Task: estimate the vdW-DF result for SrAg5 (F-43m) (same cell size and shape as CaAg5).
Answer: electronic density of states near the Fermi level (within about 0.2 eV) 0.440 states/eV per atom

Q: What does r²SCAN give for BaCaNi (P21/m) (under uniaxial strain of +1% in the [100] direction)?
A: The min. optical phonon freq. at Γ (imag. as negative) is 45.39 cm⁻¹.

Task: estimate the r2SCAN+rVV10 result for Cs2TeBr3Cl3 (Cm).
Answer: V/N 33 Å3/atom

Q: What does MACE-MPA-0 (machine-learned potential) give for BeAg2GeO4 (I-4)?
A: The heat of formation is -1.4 eV/atom.

Task: estimate the r²SCAN result for HfNbTi2C4 (Pmm2).
Answer: lattice parameter along the a axis 3.147 Å, cell length b 4.455 Å, length of lattice vector c 6.287 Å, density ρ 7.820 g cm⁻³ and average nearest-neighbor distance ⟨d_NN⟩ 2.198 Å

Q: What does r²SCAN give for Cu3Au-type PtNi3 (+1.5% biaxial strain in (001), no Poisson relaxation)?
A: The electronic density of states near the Fermi level (within about 0.2 eV) is 1.250 states/eV per atom, the Fermi-surface average of v_F is 2.916 10⁵ m/s, the DOS spin polarization near E_F is -74.59 %, the highest spin moment of any atom is 0.905 μB, the energy relative to the unstrained structure is 7.989 meV/atom and the average in-plane stress (tensile positive) is 6.800 GPa.

Q: What does r2SCANh give for Pb2Sn2HgSe5 (Cm)?
A: The computed electronic band gap is 1.0 eV.

Q: What does r²SCAN give for KPbIrH6 (P3m1)?
A: The V/N is 13 Å3/atom.

Task: estimate the DFT-LDA result for ordered Sn0.25Ge0.75S2 (C2) (remark: doubtful: it relaxed to a cell whose proportions differ from the given one's by over 8%).
Answer: bulk modulus K 26 GPa

Task: estimate the r²SCAN result for Sc3TaO (Pm-3m).
Answer: computed electronic band gap 0.0 eV

Q: What does HSE12s+SOC give for Cs2Al2P2S (C2/m) (+2% biaxial strain in (001), no Poisson relaxation)?
A: The computed electronic band gap is 2.6 eV.

Task: estimate the r²SCAN result for Ga4Ge2TeSe (I-4).
Answer: heat of formation -0.3 eV/atom

Task: estimate the optB88-vdW result for Ti4AlSnC2 (P-6m2) (remark: doubtful: it includes the strain energy of another functional's geometry).
Answer: heat of formation -0.8 eV/atom

Q: What does GGA-PBEsol give for CaLaPdAu (Amm2)?
A: The electronic density of states near the Fermi level (within about 0.2 eV) is 0.654 states/eV per atom, the Fermi-surface average of v_F is 4.299 10⁵ m/s, the G_VRH is 22.54 GPa, the Young's modulus E in the Hill approximation is 60.58 GPa, the direction-averaged ω_p is 3.961 eV and the mean ρ_0 × λ over crystal directions is 15.82 10⁻¹⁶ Ω m².

Q: What does r²SCAN give for KPdO6Br (P312)?
A: The V/N is 15 Å3/atom.

Task: estimate the r²SCAN result for wurtzite magnesium selenide (P63mc) (+2.25% strain along [1-100], no Poisson relaxation).
Answer: min. optical phonon freq. at Γ (imag. as negative) 62.05 cm⁻¹

Q: What does r²SCAN give for KAu3S2 (P-3m1) (remark: doubtful: two programs disagree under PBEsol)?
A: The electron effective mass is 0.38 m₀.

Task: estimate the GW (G₀W₀@HSE06) result for Ca2ZnO3 (Cc).
Answer: computed electronic band gap 4.8 eV

Q: What does HSE give for hcp Cd (P63/mmc) (-2.25% uniaxial strain along [11-20])?
A: The electronic density of states near the Fermi level (within about 0.2 eV) is 0.274 states/eV per atom.

Q: What does PET-OMAD-S (machine-learned potential) give for Pt (Fm-3m)?
A: The V/N is 15 Å3/atom.
When Pt (Fm-3m) is measured, the volume is 15.09 Å³/atom (diffraction).

Q: What does GGA-PBEsol give for YTiS (P4/nmm)?
A: The V/N is 20 Å3/atom.

Q: What does r²SCAN give for AgGa2Al5 (Fmmm)?
A: The electronic density of states near the Fermi level (within about 0.2 eV) is 0.303 states/eV per atom.

Task: estimate the MACE-MPA-0 (machine-learned potential) result for Ru3P2 (P-3m1).
Answer: heat of formation -0.5 eV/atom

Q: What does GGA-PBEsol give for MgAs2 (I4122) (remark: without LO-TO splitting)?
A: The maximum zone-center phonon frequency (no LO-TO splitting) is 295 cm⁻¹.

Task: estimate the PET-OMAD-S (machine-learned potential) result for Ti2N2O (Cmc21).
Answer: G_VRH 27.87 GPa, Young's modulus E in the Hill approximation 76.58 GPa, VRH Poisson's ratio 0.374, longitudinal wave velocity of the polycrystalline aggregate 6.957 km/s, shear sound speed (polycrystalline) 3.123 km/s and Debye temperature (elastic) 414.1 K

Task: estimate the MN12-L result for Sr2AlO3H (I4mm) (under biaxial strain of +3% in the (110) plane).
Answer: computed minimum direct band gap 4.359 eV

Task: estimate the HSE result for AgZnVO4 (I-4) (-0.8% biaxial strain in the (100) plane).
Answer: min. optical phonon freq. at Γ (imag. as negative) 62.24 cm⁻¹

Q: What does HSE give for AgSn3 (P4/mmm) (remark: without LO-TO splitting)?
A: The maximum zone-center phonon frequency (no LO-TO splitting) is 99 cm⁻¹.

Q: What does HSE give for hexagonal cadmium selenide (under biaxial strain of -1% in the (10-10) plane) (remark: without LO-TO splitting)?
A: The maximum zone-center phonon frequency (no LO-TO splitting) is 187 cm⁻¹.

Q: What does r²SCAN give for InGaPBi (P3m1)?
A: The heat of formation is -0.2 eV/atom.

Task: estimate the r2SCAN+SOC result for CaLaPtCu (P3m1).
Answer: heat of formation -0.6 eV/atom

Q: What does r2SCAN+D3(BJ) give for Tl3InH4S4 (P1)?
A: The electron effective mass is 0.31 m₀.